According to MACE-MPA-0 (machine-learned potential), Ti5C2N3 (space group R-3m, rhombohedral) has an elastic constant C44 of 207.9 GPa.
According to SevenNet-0 (machine-learned potential), InNaS (space group P4/mmm) has an elastic constant C44 of 3.73 GPa, a Poisson's ratio (Hill average) of 0.277, a longitudinal speed of sound in a polycrystal of 2.968 km/s, a transverse speed of sound in a polycrystal of 1.649 km/s and an elastic Debye temperature of 179.5 K.
In the lab, ScAlO3 (Pnma) shows a transverse speed of sound of 4.86 km/s (polycrystal, bulk density 4.15 g/cm3). In the lab, ScAlO3 (perovskite, Pnma) shows a longitudinal speed of sound of 10.08 km/s (isotropic aggregate). According to MACE-MPA-0 (machine-learned potential), ScAlO3 (space group R32, rhombohedral) has an elastic constant C44 of 100.2 GPa, a Poisson's ratio (Hill average) of 0.290, a longitudinal speed of sound in a polycrystal of 9.086 km/s, a transverse speed of sound in a polycrystal of 4.940 km/s and an elastic Debye temperature of 754.0 K.
At the RPBE+D3 level, Li2LaCd (space group Fm-3m, cubic) shows an elastic constant C44 of 14.65 GPa, a Poisson's ratio (Hill average) of 0.319, a longitudinal speed of sound in a polycrystal of 3.142 km/s, a transverse speed of sound in a polycrystal of 1.621 km/s and an elastic Debye temperature of 186.8 K.
Measurements on unstrained NbAs (Weyl semimetal phase, I41md) find a Debye temperature of 450 K (single crystal, calorimetric, thermal relaxation calorimetry). At the GGA-PBEsol level, NbAs (space group I4_1md, tetragonal) (on the lattice of NbP) shows an elastic constant C44 of 100.5 GPa, a Poisson's ratio (Hill average) of 0.316, a longitudinal speed of sound in a polycrystal of 6.828 km/s, a transverse speed of sound in a polycrystal of 3.544 km/s and an elastic Debye temperature of 473.2 K.
At the PET-MAD-S 1.6 (machine-learned potential) level, ordered Ga0.8In0.2P0.8As0.2 (space group R3m, rhombohedral) shows an elastic constant C44 of 37.25 GPa, a Poisson's ratio (Hill average) of 0.252, a Vickers hardness (empirical estimate) of 6.421 GPa, a longitudinal speed of sound in a polycrystal of 5.335 km/s, a transverse speed of sound in a polycrystal of 3.071 km/s and an elastic Debye temperature of 363.3 K.
According to PET-OMat-S (machine-learned potential), LaCeNiO4 (space group I4mm) (remark: doubtful: it relaxed to a cell whose proportions differ from the given one's by over 8%) has an elastic constant C44 of 62.52 GPa, a Poisson's ratio (Hill average) of 0.298, a longitudinal speed of sound in a polycrystal of 5.696 km/s, a transverse speed of sound in a polycrystal of 3.056 km/s and an elastic Debye temperature of 426.1 K.
According to GGA-PBEsol, GaBP2 (space group P3m1, trigonal) has an elastic constant C44 of 62.28 GPa, a Poisson's ratio (Hill average) of 0.228, a Vickers hardness (empirical estimate) of 11.08 GPa, a longitudinal speed of sound in a polycrystal of 7.399 km/s, a transverse speed of sound in a polycrystal of 4.394 km/s and an elastic Debye temperature of 580.1 K.